Simulation summary

We ran GW (G0W0 from PBE) on half-Heusler VFeSb and found that its calculated smallest direct gap is 0.608 eV. We ran HSE06@PBE on GaAlN2 (P3m1) and found that its calculated smallest direct gap is 4.219 eV. As measured, BN (hexagonal (h-BN), P63/mmc) has a smallest direct gap of 6.4 eV (film, 300 K, photocurrent spectroscopy). We ran PBE+rVV10L on c-boron nitride and found that its calculated smallest direct gap is 8.787 eV. When MgHg<sub>2</sub>S<sub>3</sub> (I-4m2, No. 119) is calculated with DFT (r2SCAN), the calculated smallest direct gap is 0.900 eV. We ran GW (G0W0 from PBE) on cubic lithium sulfide (+2.4% (111) biaxial strain) and found that its calculated smallest direct gap is 5.772 eV. When In0.5Ga0.5N (alloy, wurtzite, P63mc) is measured, the band gap is 1.75 eV (film, 295 K, optical absorption). When InGaN<sub>2</sub> (P-4m2, No. 115) (-1.2% [001] uniaxial strain) is calculated with HSE06@PBE, the calculated smallest direct gap is 1.399 eV. We ran GW (G0W0 from PBE) on antifluorite sodium oxide and found that its calculated smallest direct gap is 3.764 eV. In experiments on unstrained Mg2Si (fluorite, Fm-3m), the smallest direct gap is 2.1 eV (Γ15 to Γ1 transition, from optical spectra). When antifluorite magnesium silicide (-0.5% (110) biaxial strain) is calculated with hybrid DFT (HSE06), the calculated smallest direct gap is 2.614 eV.